DFT results

According to TASK, HfPb2GeO8 (No. 71) has a CBM effective mass of 0.25 m_e.

According to TPSS, Sc3Zr (No. 25) has a theoretical band gap of 0.0 eV.

At the optB88-vdW level, Ti3Pt2Ga (No. 123) shows a volume per atom of 16 Å3/atom.

According to GGA-PBEsol, AlBP2 (No. 160) has a volume per atom of 16 Å3/atom.

At the PET-OMat-S (machine-learned potential) level, ZrTaNb2N4 (No. 99) (remark: without LO-TO splitting) shows a highest optical phonon frequency at Γ of 572 cm^-1.

At the GGA-PBEsol level, Zr2TaIr (P42/mmc) (on the lattice of Ti2TaIr) shows a theoretical band gap of 0.0 eV.

At the HSE level, Mg5CdZn4Sn2 (I4/mmm) (+1.6% biaxial strain in the (001) plane) shows a density of states N(E) averaged over approximately EF ± 0.4 eV of 0.310 states/eV per atom.

According to LDA, TaPd2 (Immm) has a density of states N(E) averaged over approximately EF ± 0.2 eV of 0.560 states/eV per atom and a ⟨vF⟩ of 5.554 10⁵ m/s.

According to r²SCAN, Au2Ni4In2BC (I4/mmm) (remark: without LO-TO splitting) has a highest optical phonon frequency at Γ of 694 cm^-1.

At the PET-OMat-S (machine-learned potential) level, NiAuAg2 (R3m) (remark: without LO-TO splitting) shows a highest optical phonon frequency at Γ of 219 cm^-1.

At the PET-OMAD-S (machine-learned potential) level, CsCl-type RhMg (Pm-3m) shows a K0 of 122 GPa.

At the GGA-PBEsol level, Ba2YZrO6 (No. 12) shows a lowest zone-centre optic mode frequency (negative when imaginary) of 56.61 cm^-1.

According to GGA-PBEsol, RhCu2Al3 (No. 164) has a c33 of 309.1 GPa, a c44 of 52.72 GPa, a free-carrier plasma energy averaged over all directions of 6.031 eV, an in-plane Drude plasma frequency of 6.448 eV, a c-axis unscreened plasma energy of 5.094 eV and a (ρλ)_avg over directions of 12.18 10⁻¹⁶ Ω m².

At the HSE12s level, V2Zn5In (No. 21) shows a density of states N(E) averaged over approximately EF ± 0.2 eV of 0.291 states/eV per atom, a near-EF spin polarization of -30.01 % and a maximum local spin moment of 2.831 Bohr magnetons.

At the r²SCAN level, SrGdO4 (No. 8) (at the lattice parameters of SrLaO4) shows a maximum local spin moment of 6.878 Bohr magnetons.

At the PBEsol+U level, Hg4Zn4Se5S3 (No. 1) (remark: doubtful: it includes the strain energy of another functional's geometry) shows a mixing energy relative to HgZnS2 and HgZnSe2 in the Pna21 structure of 1.674 meV per atom.

According to SG4, Ca2Cu3Si (No. 166) has a ΔEf of -0.2 eV per atom.

According to SevenNet-0 (machine-learned potential), Ga5PAsSb3 (R3m) has a K0 of 43 GPa.

According to optB88-vdW, rock-salt LaN has a ΔEf of -1.6 eV per atom. Measurements on LaN (Fm-3m) find a formation enthalpy of -299.4 kJ/mol (298 K).

According to r²SCAN, LaTi2AlC (No. 123) has a lowest zone-centre optic mode frequency (negative when imaginary) of -179.6 cm^-1.

According to LDA, MgPtPd2 (No. 123) ((001) biaxial strain, ε = -2%) has a volume per atom of 14 Å3/atom.

According to r²SCAN+D3(BJ)-ATM, InAl3PAs3 (No. 25) (under 2 GPa) has a volume per atom of 23 Å3/atom.

At the PET-OMat-S (machine-learned potential) level, half-Heusler TiPtGe (F-43m) shows a volume per atom of 18 Å3/atom.

According to MACE-MPA-0+D3(BJ) (machine-learned potential), Cd5HgSe4Te2 (No. 156) (uniaxial [11-20] strain of +1.5%) has a lowest zone-centre optic mode frequency (negative when imaginary) of 16.22 cm^-1.

At the r²SCAN level, CsCO3 (R-3c) (remark: doubtful: two programs disagree under PBEsol) shows a length of lattice vector c of 22.57 angstrom.

At the optB86b-vdW level, SbN9 (No. 148) (under 6 GPa) shows a theoretical band gap of 2.2 eV.

According to PET-OMat-S (machine-learned potential), TeO3 (No. 182) has a volume per atom of 11 Å3/atom. Experimentally, TeO3 (R-3c) has a volume of 11.35 Å³/atom (diffraction).

According to GGA-PBEsol, Cu3AuInSn (No. 156) has a volume per atom of 16 Å3/atom.

According to SevenNet-l3i5 (machine-learned potential), CaRuAs (No. 187) has a c44 of 11.57 GPa, a VRH Poisson's ratio of 0.406, a longitudinal wave speed cL in a polycrystal of 3.925 km/s, a transverse sound velocity vt of the polycrystalline aggregate of 1.564 km/s and a Debye characteristic temperature from elastic data of 190.1 K.

At the SCAN level, LuCo2Ge2 (No. 139) (uniaxial [001] strain of -3%) shows a density of states N(E) averaged over approximately EF ± 0.2 eV of 0.547 states/eV per atom.

At the GGA-PBEsol level, SnSi5 (P3m1) (+1.5% biaxial strain in the (0001) plane) (remark: doubtful: the gap is so narrow that the bands may be crossed or inverted) shows a theoretical band gap of 0.1 eV.

At the HSE level, rutile TiO2 (No. 136) (under 2.5 GPa) shows a theoretical band gap of 3.5 eV. As measured, TiO2 (rutile, P42/mnm) at ambient pressure has a band gap of 3.0 eV.